{"formula": "ordered HfS0.5Se1.5", "sg": "No. 156", "case": "biaxially strained by -1% in the (0001) plane", "xc": "GW (G0W0@PBE)", "theoretical lowest direct band-gap energy E_dir [eV]": 2.007, "observed": "unstrained HfS0.5Se1.5 (alloy, P-3m1): band gap 1.35 eV (300 K, optical absorption edge)"}
{"formula": "GeSi11", "sg": "No. 8", "xc": "r2SCAN", "theoretical lowest direct band-gap energy E_dir [eV]": 1.275}
{"formula": "CdHgBe2Te4", "sg": "No. 156", "xc": "optB88-vdW", "theoretical lowest direct band-gap energy E_dir [eV]": 0.681}
{"formula": "ordered Ge0.5Si2.5N4", "sg": "No. 6", "case": "under uniaxial strain of +3% in the [010] direction, other dimensions fixed", "xc": "mBJ", "theoretical lowest direct band-gap energy E_dir [eV]": 4.913}
{"formula": "Li2TaNbO6", "sg": "No. 148", "case": "uniaxial [11-20] strain of -0.5%", "xc": "HSE06@PBE", "theoretical lowest direct band-gap energy E_dir [eV]": 4.938}
{"formula": "KBiTe2", "sg": "No. 166", "xc": "PBE", "theoretical lowest direct band-gap energy E_dir [eV]": 1.225}
{"formula": "HfSnS2Se2", "sg": "No. 156", "xc": "GW (G0W0@PBE)", "theoretical lowest direct band-gap energy E_dir [eV]": 1.873}
{"formula": "AlB3N4", "sg": "No. 215", "xc": "GW (G0W0@PBEsol)", "theoretical lowest direct band-gap energy E_dir [eV]": 5.117}
{"formula": "Sr2SnPbO6", "sg": "No. 225", "xc": "RPBE", "remark": "doubtful: the gap is so narrow that the bands may be crossed or inverted", "theoretical lowest direct band-gap energy E_dir [eV]": 0.027}
{"formula": "hexagonal cadmium telluride", "xc": "PBEsol", "theoretical lowest direct band-gap energy E_dir [eV]": 0.680, "observed": "CdTe (P63mc): band gap 1.47 eV (film, UV-Vis absorption)"}
{"formula": "Mn6TeSe5", "sg": "No. 155", "xc": "PBEsol", "theoretical lowest direct band-gap energy E_dir [eV]": 0.668}
{"formula": "ordered Cd0.5Zn0.5S", "sg": "No. 156", "case": "biaxially strained by +3% in the (0001) plane", "xc": "HSE06", "theoretical lowest direct band-gap energy E_dir [eV]": 2.545}
{"formula": "rhombohedral ScCuO2", "case": "pressurized to 1.5 GPa", "xc": "r2SCANh", "theoretical lowest direct band-gap energy E_dir [eV]": 3.321, "observed": "ScCuO2 (3-layer polytype, R-3m) at ambient pressure: optical gap 3.88 eV (powder, UV-vis absorption spectra)"}
{"formula": "Cu2AlGaO4", "sg": "No. 164", "xc": "PBE0", "theoretical lowest direct band-gap energy E_dir [eV]": 4.541}
{"formula": "Ge2SiN4", "sg": "No. 6", "case": "biaxially strained by +3% in the (001) plane", "xc": "HSE06@PBE", "theoretical lowest direct band-gap energy E_dir [eV]": 4.003}
{"formula": "Na2Li2OSe", "sg": "No. 160", "case": "pressurized to 6 GPa", "xc": "HSE06@PBE", "theoretical lowest direct band-gap energy E_dir [eV]": 2.918}
{"formula": "Bi5AsSe3Te3", "sg": "P3m1", "case": "+3% biaxial strain in the (0001) plane", "xc": "HSE06", "remark": "doubtful: the k-points may have missed a band edge, or a crossing of bands", "theoretical lowest direct band-gap energy E_dir [eV]": 0.388}
{"formula": "LaLuSc2O6", "sg": "P-3m1", "xc": "PBE", "theoretical lowest direct band-gap energy E_dir [eV]": 3.131}
{"formula": "SrPbAsBr", "sg": "Pmm2", "case": "at 1.5 GPa", "xc": "HSE06@PBE", "theoretical lowest direct band-gap energy E_dir [eV]": 1.653}
{"formula": "SrPbPBr", "sg": "No. 25", "xc": "LAK", "theoretical lowest direct band-gap energy E_dir [eV]": 1.301}
{"formula": "CdHgSe2", "sg": "R3m", "xc": "rSCAN", "remark": "doubtful: the gap is so narrow that the bands may be crossed or inverted", "theoretical lowest direct band-gap energy E_dir [eV]": 0.067}
{"formula": "PbFCl-type lanthanum oxyiodide", "xc": "PW91", "theoretical lowest direct band-gap energy E_dir [eV]": 3.319, "observed": "optical gap 4.82 eV (powder, diffuse reflectance edge)"}
{"formula": "Ba2ZrTiO6", "sg": "P4mm", "xc": "r2SCAN", "theoretical lowest direct band-gap energy E_dir [eV]": 2.348}
{"formula": "HfSn3Se6S2", "case": "2D slab", "xc": "PBEsol", "theoretical lowest direct band-gap energy E_dir [eV]": 0.259}
{"formula": "CdS", "case": "sheet", "xc": "GLLB-SC", "theoretical lowest direct band-gap energy E_dir [eV]": 3.198}
{"formula": "HfWO5", "sg": "Pmn21", "xc": "PBE", "theoretical lowest direct band-gap energy E_dir [eV]": 0.842}
{"formula": "MgPbO2", "sg": "No. 38", "case": "biaxially strained by -1% in the (010) plane", "xc": "PBEsol", "theoretical lowest direct band-gap energy E_dir [eV]": 1.153}
{"formula": "Ta2NbSbO10", "sg": "No. 6", "case": "uniaxial [100] strain of +2%", "xc": "HSE06@PBE", "theoretical lowest direct band-gap energy E_dir [eV]": 3.167}
{"formula": "ordered In0.75Sc0.25N", "sg": "No. 6", "case": "with the lattice vectors of In3AlN4", "xc": "PBE", "theoretical lowest direct band-gap energy E_dir [eV]": 0.930}
{"formula": "GaBP2", "sg": "No. 156", "case": "biaxially strained by +0.8% in the (0001) plane", "xc": "GLLB-SC", "theoretical lowest direct band-gap energy E_dir [eV]": 1.385}
{"formula": "ZrSSe", "sg": "P3m1", "xc": "GW (G0W0@PBEsol)", "theoretical lowest direct band-gap energy E_dir [eV]": 2.000}
{"formula": "ordered W0.5Mo0.5O3", "sg": "No. 11", "xc": "B3LYP", "theoretical lowest direct band-gap energy E_dir [eV]": 1.625}